r2SCAN+rVV10 predicts that Y2BiO2 (space group I4/mmm, No. 139) has a modulus of rigidity of 38 GPa and a modulus of elasticity of 99 GPa.

PBE0 gives CaPdF6 (space group R-3, No. 148) a cell volume per atom of 15.7 A^3/atom. As measured, it has a volume of 14.18 Å³/atom (diffraction).

r²SCAN predicts that MnPt5Ga (space group P4/mmm, No. 123) has a D_calc of 16.60 g/cc, a decomposition energy ΔE_d (compound minus competing phases) of 70 meV/atom, a cohesive energy E_c of 5.40 eV atom⁻¹ and a DOS at the Fermi level of 0.69 per eV per atom.

r2SCAN+rVV10 predicts that GdCoAl5 (space group P4/mmm, No. 123) has a heat of formation of -0.43 eV atom⁻¹.

HSE06 with spin-orbit coupling gives Bi4As2S3 (space group C2/m) a HSE06 energy gap without minus with spin-orbit interaction of 0.00 eV.

the study of a defect (r2SCAN+rVV10, against HSE06's band edges) predicts that Au on Cu's site in CuGaTeSe (space group I212121) has an E_form (mid-gap Fermi level, growth conditions favoring the defect) of 0.47 eV.

HSE06 with spin-orbit coupling where it matters, at 300 K gives InSiS3 (space group R-3, No. 148) a valence-band DOS effective mass m_d* from HSE06 of 1.84 mₑ.

r2SCAN+U predicts that Ba4MnTiO8 (space group Cmmm, No. 65) has a D_calc of 6.19 g/cc and a decomposition energy ΔE_d (compound minus competing phases) of 8 meV/atom.

r²SCAN predicts that Li3Nd3Te2O12(100) surface (space group Ia-3d, No. 230) (remark: may be polar) has a γ_surf of 1.55 J/m2.

r²SCAN gives La3Ir2O10 (space group C2/m, No. 12) a cell volume per atom of 13.2 A^3/atom.

HSEsol gives HgAu2SnTe2Se2 (space group C2, No. 5) a calculated E_g (direct) of 0.17 eV, a calculated E_g (with SOC) of 0.10 eV, a D_calc of 8.00 g/cc and a decomposition energy ΔE_d (compound minus competing phases) of 84 meV/atom.

r2SCAN+rVV10 predicts that Ba3InN (space group C2/m, No. 12) has a bulk modulus B_0 of 21 GPa.

the study of a defect in HSE06 (with r2SCAN's lattice and size correction) predicts that tin incorporated on the magnesium sublattice in olivine magnesium orthogermanate has a donor level below the CBM (HSE06) of 1.57 eV and a HSE06-calculated depth ΔE of the deepest defect level from the closer of E_c and E_v of 1.57 eV.

r²SCAN gives Hf2Ni3Si(20-21) surface (space group P63/mmc, No. 194) (non-spin-polarized) a γ_surf of 2.31 J/m2.

r²SCAN predicts that In4AsP3 (space group P-43m) has a heat of formation of -0.38 eV atom⁻¹.

r2SCAN+rVV10 predicts that Ag(SeO3)Cl (space group P-1, No. 2) (remark: no self-trapped carrier was found) has a hole self-trapping energy of 0.00 eV.

r²SCAN predicts that a neutral vacant aluminum site in BaAg5Al7 (space group Imm2, No. 44) has a total magnetic moment change ΔM upon vacancy formation of 0.00 μ_B.

r2SCAN+rVV10 predicts that CdInSbTe (space group R3m, No. 160) has a D_calc of 5.70 g/cc, a decomposition energy ΔE_d (compound minus competing phases) of 17 meV/atom and a cohesive energy E_c of 2.66 eV atom⁻¹.

r²SCAN predicts that Ba4Zn3Al(011) surface (space group Pmm2, No. 25) has a γ_surf of 0.52 J/m2.

r2SCAN+rVV10 predicts that the (001) surface of Cs2Cd2S3 (space group C2/m) has an E_vac − E_CBM (semilocal DFT) of 1.26 eV and a semilocal ionization energy of 3.18 eV.

a Pourbaix diagram (r2SCAN, with tabulated energies of ions and oxides) gives zirconium oxide (ZrO2) (space group Pca21, No. 29) (pH: 7) a thermodynamic driving force for aqueous decomposition at pH 7 and a potential of 1.23 V of 0.00 eV atom⁻¹, a mole fraction of constituent elements other than O and H leached or evolved as gas at 1.23 V, pH 7 of 0.00 % and a Pilling–Bedworth ratio for the O-containing solids formed at pH 7 and 1.23 V of 0.0.

r²SCAN gives PrY7Pd40Sn8 (space group I4/mmm, No. 139) a bulk modulus B_0 of 134 GPa.

r²SCAN gives barium tetragermanate (BaGe4O9) (space group P321, No. 150) a heat of formation of -2.10 eV atom⁻¹.

r2SCAN+rVV10 gives AgCd2AlTe4 (space group I-42m) a D_calc of 5.57 g/cc, a decomposition energy ΔE_d (compound minus competing phases) of 1 meV/atom and a cohesive energy E_c of 2.89 eV atom⁻¹.

r²SCAN gives Sr3Pd4Sb4(114) surface (space group Immm, No. 71) an electron work function of 3.87 eV.

HSE gives chalcopyrite BeSiAs2 a net magnetization of 0.00 Bohr magnetons per atom.

r²SCAN gives Nb3N2 (space group C2/m) a heat of formation of -1.02 eV atom⁻¹.

GGA-PBEsol gives ZrB (space group Cmcm) a cell volume per atom of 13.2 A^3/atom.

r2SCAN+rVV10 predicts that the (21-30) surface of BiInO2 (space group P63/mmc) has an electron work function of 3.82 eV.

r²SCAN gives indium orthovanadate-V(010) surface an ionisation energy of 7.63 eV.

r²SCAN gives Sc3VN4 (space group Cmmm, No. 65) a bulk modulus B_0 of 221 GPa.

r2SCAN+rVV10 predicts that SrSn3 (space group R-3m, No. 166) has a cell volume per atom of 28.7 A^3/atom.